Calculated properties

Within vdW-DF3-opt2, MgLa3O [Pm-3m] is found to have a bulk modulus of 60 GPa.
GeSSc2 [P63/mmc, #194] was studied in GGA-PBEsol, where its volume equals 18.9 Å³ per atom.
Within PET-OMAD-S (machine-learned potential), BaPd2Sb [R-3m, #166] (remark: without LO-TO splitting) is found to have a top optical phonon of 182 cm⁻¹.
BeCdGe2P4 [I-4, #82] was studied in PET-OMAD-S (machine-learned potential), where its shear modulus (Hill average) equals 43.11 GPa, its Young's modulus (Hill average) equals 109.5 GPa, its highest zone-centre vibration of the computed cell equals 540.9 cm⁻¹, its energy of mixing from CdGeP2 and BeGeP2 in the I-42d structure equals 32.06 meV/atom, its Poisson's ratio (Hill average) equals 0.271 and its longitudinal speed of sound in a polycrystal equals 5.754 km/s.
Within r²SCAN, AgF4P [P4/mmm, #123] is found to have a volume of 12.4 Å³ per atom.
AuCuIn [Imma, #74] was studied in BLYP, where its volume equals 21.4 Å³ per atom.
Ca2N6SrZr3 [C2/m, #12] was studied in DFT-LDA (remark: doubtful: it includes the strain energy of another functional's geometry), where its energy of mixing from CaZrN2 and SrZrN2 in the R-3m structure equals 15.41 meV/atom.
NbAs2 [C2/m] was studied in HISS+SOC (remark: doubtful: so small a gap may close between the k-points), where its calculated band gap equals 0.02 eV. Experiment gives it a band gap of 0 eV (a metal, no gap).
Au2Ge2TiY [P3m1, #156] was studied in AM05 (remark: doubtful), where its energy of formation equals -0.61 eV per atom.
Ag2Au3Zn [P4/mmm, #123] was studied in PET-OMat-S (machine-learned potential), where its volume equals 17.3 Å³ per atom.
Pb2SSe [R-3m] was studied in HSE, where its calculated band gap equals 0.67 eV. In experiments on PbS0.5Se0.5 (alloy, Fm-3m), the band gap is 0.33 eV (300 K).
GeSc2SeTe3 [R3m, #160] was studied in vdW-DF2, where its calculated smallest direct gap equals 0.506 eV.
Within r²SCAN, Cu6In2N [Fm-3m, #225] is found to have a density of 8.701 g/cm³, a mean distance to the nearest neighbour of 2.200 Å, a lattice constant a of 7.814 Å and a mean distance from the Cu site to its first shell of neighbours of 2.039 Å.
NOCl [P21/c] (at 2 GPa) was studied in rVV10, where its longest distance from N to its first shell of neighbours equals 1.122 Å and its change in volume equals -12.35 %.
Within GLLB-SC, Ge2Si [I-4m2] (+4.5% shear strain between [001] and [110]) is found to have a calculated band gap of 0.45 eV.
Within GGA-PBEsol, Hf3MgN [Pm-3m, #221] (remark: without LO-TO splitting) is found to have a top optical phonon of 547 cm⁻¹.
ordered CdS0.2Te0.8 [R3m, #160] was studied in PET-OMat-S (machine-learned potential), where its volume equals 34.2 Å³ per atom.
Within PET-MAD-S 1.6 (machine-learned potential), AlCuGaTa [Pmmm, #47] is found to have a bulk modulus of 131 GPa.
ordered KGa0.5In0.5O2 [P2/m, #10] was studied in GGA-PBEsol (remark: doubtful), where its hole mass (harmonic mean over directions) equals 1.339 m_e.
Mo2O6TiV [R3, #146] was studied in r²SCAN (remark: doubtful), where its lowest optical phonon at the zone centre (negative if imaginary) equals 57.67 cm⁻¹.
K2PtS2 [Immm, #71] was studied in GGA-PBEsol, where its static permittivity equals 9.5.
Within HSE, CoLuOP [P4/nmm, #129] (ε_biax = +1.5% in the (001) plane, all other strains zero) is found to have a calculated band gap of 0.00 eV.
CuLaNiSi2 [I-4m2, #119] was studied in BLYP, where its volume equals 17.8 Å³ per atom.
Within r²SCAN, MgPd2Ag3 [P6/mmm] is found to have a lowest optical phonon at the zone centre (negative if imaginary) of -60.99 cm⁻¹.
Within GGA-PBEsol, La4Sc [R-3m, #166] (under 1.5 GPa) is found to have a density of states within about 0.2 eV of the Fermi level of 1.654 states/eV per atom.
ordered HfIn0.5Ga0.5 [P4/mmm, #123] was studied in HISS, where its elastic constant C33 equals 195.0 GPa, its elastic constant C44 equals 85.85 GPa, its Poisson's ratio (Hill average) equals 0.254, its longitudinal speed of sound in a polycrystal equals 4.236 km/s, its transverse speed of sound in a polycrystal equals 2.431 km/s and its elastic Debye temperature equals 297.7 K.
N4ScZr3 [Cmmm, #65] was studied in OFR2, where its energy of formation equals -2.06 eV per atom.
Within vdW-DF, ordered MgSe0.5Te0.5 [I-42d, #122] (under 6 GPa) is found to have a volume of 28.1 Å³ per atom.
Within r²SCAN, CuIrPt2 [Pmmm, #47] is found to have a volume of 14.2 Å³ per atom.
ordered Ge0.5Si0.5O2 [Cmmm, #65] (biaxially strained by +1% in the (001) plane) was studied in WC, where its calculated band gap equals 3.02 eV.
ordered LiSr0.5Ca0.5Sb [P-3m1, #164] was studied in GW (G0W0 from PBEsol), where its calculated band gap equals 1.28 eV.
CuMgRuSn [F-43m, #216] was studied in PET-OMat-S (machine-learned potential), where its energy of formation equals -0.05 eV per atom.